Measurements on unstrained ZnS (F-43m) find a volume of 20.51 Å³/atom (diffraction). We ran PET-OMat-S (machine-learned potential) on zinc-blende ZnS in F-43m (-1.5% biaxial strain in the (001) plane) and found that its volume is 19.9 Å³/atom.
Measurements on ZnGeN2 (Pna21) find a refractive index of 2.34 (film, at 632.8 nm, in the basal plane, TM guided mode, assumed to be n_y). We ran DFT (PBEsol) on orthorhombic zinc germanium nitride and found that its lowest Γ-point phonon frequency excluding acoustic modes (imaginary reported as negative) is 125.4 1/cm, its average ε_∞ is 6.013 and its long-wavelength refractive index n_∞ averaged over polarisation directions is 2.452.
We ran EAM (force field) on FeCoPdNi in Pmmm and found that its volume is 12.3 Å³/atom.
We ran r2SCAN meta-GGA on Cu₄Na₂S₃ in C2/m, No. 12 (under biaxial strain of +2.4% in the (010) plane) and found that its computed bandgap is 0.00 eV.